First-principles data

## InAl3P4 [P-43m]
DFT (PBEsol) results
lowest ω_opt(Γ) (< 0 if imaginary): 91.33 cm⁻¹
lattice thermal conductivity at 300 K, averaged over x, y and z: 29.12 W/mK
average κL at 300 K (isotopically pure): 29.19 W/mK

## HfGeN2 [R3m]
DFT (PBEsol) results
directionally averaged hole effective mass (harmonic mean): 0.577 m_0
Hill shear modulus: 47.84 GPa
isotropic Young's modulus in the Voigt–Reuss–Hill (VRH) scheme: 130.8 GPa
C11: 207.5 GPa
C12: 131.7 GPa

## Be [P63/mmc], at 3 GPa
DFT (PBEsol) results
B0: 134 GPa
measured: Be (hcp, P63/mmc) at ambient pressure: bulk modulus 110 GPa (298 K, annealed)

## TaNbC [P3m1]
BLYP+SOC results
volume: 14.6 Å³/atom

## AgSn3 [I4/mmm]
PET-OMat-S (machine-learned potential) results
lowest ω_opt(Γ) (< 0 if imaginary): 35.14 cm⁻¹

## hexagonal InGaO3, P = 6 GPa
HSE06@PBE results
theoretical band gap: 3.40 eV
measured: InGaO3 (β-Ga2O3 type, C2/m) at ambient pressure: band gap 3.3 eV (approximate)

## zinc-blende InAs [F-43m]
DFT (PBEsol) results
Hill shear modulus: 26.52 GPa
isotropic Young's modulus in the Voigt–Reuss–Hill (VRH) scheme: 68.72 GPa
C11: 78.95 GPa
C12: 44.65 GPa
C44: 35.51 GPa
Hill-averaged Poisson ratio: 0.296
measured: shear modulus 31.4 GPa (zincblende, isotropic polycrystal average), Young's modulus 76 GPa (polycrystal), C11 83.4 GPa (zincblende), C12 45.26 GPa (zincblende, 298 K, n-type, ultrasound), C44 39.6 GPa (single crystal, 300 K), Poisson's ratio 0.3

## gold [Fm-3m], P = 12 GPa
DFT (PBEsol) results
average DOS within approximately ±0.2 eV of the Fermi level: 0.273 states/eV per atom
average Fermi velocity: 13.62 10⁵ m/s
Hill shear modulus: 35.08 GPa
isotropic Young's modulus in the Voigt–Reuss–Hill (VRH) scheme: 100.4 GPa
C11: 265.1 GPa
C12: 229.2 GPa
measured: Au (Fm-3m) at ambient pressure: Young's modulus 78 GPa (isotropic); Au (fcc, Fm-3m) at ambient pressure: shear modulus 28 GPa (293 K), C11 186 GPa (single crystal, 298 K), C12 162 GPa

## AgInTe2 [I-42d]
DFT (PBEsol) results
Hill shear modulus: 14.41 GPa
isotropic Young's modulus in the Voigt–Reuss–Hill (VRH) scheme: 39.04 GPa
C11: 56.29 GPa
C12: 38.72 GPa
C13: 38.85 GPa
C33: 56.09 GPa

## AlB2-type scandium diboride, (10-10) in-plane biaxial strain of -0.8%
DFT (PBE) results
average DOS within approximately ±0.2 eV of the Fermi level: 0.306 states/eV per atom
average Fermi velocity: 5.993 10⁵ m/s
energy difference ΔE with respect to the unstrained lattice: 1.936 meV atom⁻¹
direction-averaged in-plane stress σip (positive for tension): -4.025 GPa

## rock-salt NaF [Fm-3m], -1% uniaxial strain along [111]
DFT (PBEsol) results
lowest ω_opt(Γ) (< 0 if imaginary): 243.7 cm⁻¹

## fluorite-type AuIn2
r2SCAN meta-GGA results
total EPC strength λ: 0.410
conduction-electron mean free path at 300 K: 15.05 nm

## NaCl-type barium selenide
DFT (PBEsol) results
Hill shear modulus: 22.82 GPa
isotropic Young's modulus in the Voigt–Reuss–Hill (VRH) scheme: 57.63 GPa
C11: 93.90 GPa
C12: 13.74 GPa
C44: 15.36 GPa

## rhombohedral barium titanate [R3m], uniaxial strain ε = +3% along [0001]
DFT (PBEsol) results
volume: 13.0 Å³/atom
measured: unstrained BaTiO3 (R3m): volume 12.84 Å³/atom (diffraction)

## BaAlGa [P-6m2]
r2SCAN meta-GGA results
volume: 30.0 Å³/atom

## TiMoN [I41md], lattice fixed to that of WMoN
DFT (PBEsol) results
ab-plane electron-phonon resistivity at 300 K: 57.19 micro-ohm cm
ρph(300 K) along c: 104.8 micro-ohm cm
total EPC strength λ: 0.671
conduction-electron mean free path at 300 K: 2.325 nm